anti-CdCl2-type Cs2O, -2.4% biaxial strain in the (0001) plane / MACE-MPA-0 (machine-learned potential) (remark: doubtful: it relaxed to a cell whose proportions differ from the given one's by over 8%) / volume 41.5 Å3/atom; vs measured: unstrained Cs2O (R-3m): volume 33.10 Å³/atom (diffraction)
Ga2In6Te7S [Amm2], at 2 GPa / HSE06 (remark: doubtful: the step to a band edge, which was taken from another method's bands, may not hold here) / theoretical bandgap 0.00 eV